DFT results

According to HSE06, BaSrNi₂Si₂ (No. 99) has a cell volume per atom of 25.1 Å3/atom.
At the PET-OMat-S (machine-learned potential) level, BaFeO3 (Pm-3m) shows a cell volume per atom of 13.1 Å3/atom. Experimentally, BaFeO3 (R3m) has a volume of 13.08 Å³/atom (293 K, diffraction).
According to HSE12s, TiIrRhIn (No. 119) has a cell volume per atom of 15.3 Å3/atom.
According to LDA, Zr₆PtCu (No. 200) has a cell volume per atom of 19.0 Å3/atom.
According to MACE-MPA-0 (machine-learned potential), Ru₆Zn₂Si₃Ge (No. 107) has a cell volume per atom of 13.2 Å3/atom.
At the PBEsol level, Zr₄AsP₃Te₂Se₂ (No. 1) shows a cell volume per atom of 20.1 Å3/atom.
According to PBEsol, Mg₂WAu₃ (No. 123) has a cell volume per atom of 16.6 Å3/atom.
According to LDA, Mg₃PI₃ (No. 6) has a cell volume per atom of 32.2 Å3/atom.
At the PET-MAD-S 1.6 (machine-learned potential) level, Sc₂InAl₂N₅ (No. 166) shows a cell volume per atom of 10.3 Å3/atom.
At the optPBE-vdW level, SrCa5P3At3 (Cm) (at 3 GPa) shows a cell volume per atom of 29.7 Å3/atom.
At the WC level, Y₃Rh₂Ag (No. 123) ((001) in-plane biaxial strain of +0.75%) shows a cell volume per atom of 20.7 Å3/atom.
At the SevenNet-l3i5 (machine-learned potential) level, Al7P2As3Sb2 (R3m) shows a cell volume per atom of 24.5 Å3/atom.